## cubic Rb2AgCrCl6 (space group Fm-3m, #225)
r²SCAN+U+rVV10 results
conduction-band density-of-states effective mass: 2.0 m_e
effective DOS N_c (T = 300 K): 7.2e+19 cm^-3
energy difference from the first conduction band to the next with the same spin: 0.57 eV
effective mass of holes: 0.87 m_e
hole density-of-states effective mass: 7.1 m_e
N_v at 300 K: 4.7e+20 cm^-3

## tetragonal Hf2OsH2 (space group I4/mmm, #139)
DFT-r2SCAN results
real permittivity ε′ at 633 nm: 13
imaginary dielectric function ε_2(633 nm): 14

## trigonal WSeS (space group P-3m1, #164)
DFT-HSE06 results
theoretical smallest direct gap: 2.11 eV
theoretical E_gap with SO coupling: 1.33 eV
theoretical minimum direct band gap with spin-orbit coupling: 1.88 eV
measured: WSeS (P3m1): optical gap = 1.89 eV (film, 1 layer, 4 K, reflectance contrast and photoluminescence); WSeS (alloy, P63/mmc): optical gap = 1.77 eV (1 layer, micro-photoluminescence peak)

## monoclinic Pr4Pd10In21 (space group C2/m, #12)
DFT-r2SCAN results
width of the energy range where the principal components of Re ε differ in sign: 0.00 eV
mean imaginary dielectric constant ε₂ due to interband transitions at wavelengths of 800 to 2500 nm: 42

## hexagonal BaAuZn (space group P-6m2, #187)
DFT-r2SCAN results
number of electrons in occupied 5p states per Ba atom: 6.0
mean energy of the filled barium 5p states measured from the Fermi level: -14.00 eV
number of electrons in occupied 5d states per Au atom: 9.8
mean energy of the filled gold 5d states measured from the Fermi level: -4.68 eV
number of electrons in occupied 3d states per Zn atom: 10
mean energy of the filled zinc 3d states measured from the Fermi level: -7.55 eV

## orthorhombic LaPd2Ga (space group Pnma, #62)
DFT-r2SCAN results
real permittivity ε′ at 633 nm: -0.52
imaginary dielectric function ε_2(633 nm): 19

## orthorhombic CaRh2Al10 (space group Cmcm, #63)
DFT-r2SCAN results
plasma frequency ω_p: 2.85 eV
r.m.s. Fermi speed: 5.70 ×10⁵ m/s
product of resistivity and mean free path: 36.1 ×10⁻¹⁶ Ω m²
minimum plasma frequency: 2.59 eV
maximum plasma frequency: 3.00 eV
best-axis ρλ: 34.6 ×10⁻¹⁶ Ω m²

## tetragonal MgRhSi (space group P4/nmm, #129)
DFT-r2SCAN results
plasma frequency ω_p: 4.87 eV
r.m.s. Fermi speed: 6.02 ×10⁵ m/s
product of resistivity and mean free path: 13.5 ×10⁻¹⁶ Ω m²
minimum plasma frequency: 4.72 eV
maximum plasma frequency: 4.94 eV
best-axis ρλ: 13.1 ×10⁻¹⁶ Ω m²